Computed values

Within r2SCAN+rVV10, ZnTe [Pmmn] is found to have an electron mass (along a) of 0.17 m_e, an electron mass (along c) of 0.47 m_e and an electron mass (along b) of 0.84 m_e. Experimentally, ZnTe (F-43m) has an electron mass of 0.13 m_e and an electron mass of 0.12 m_e (weighted average over directions).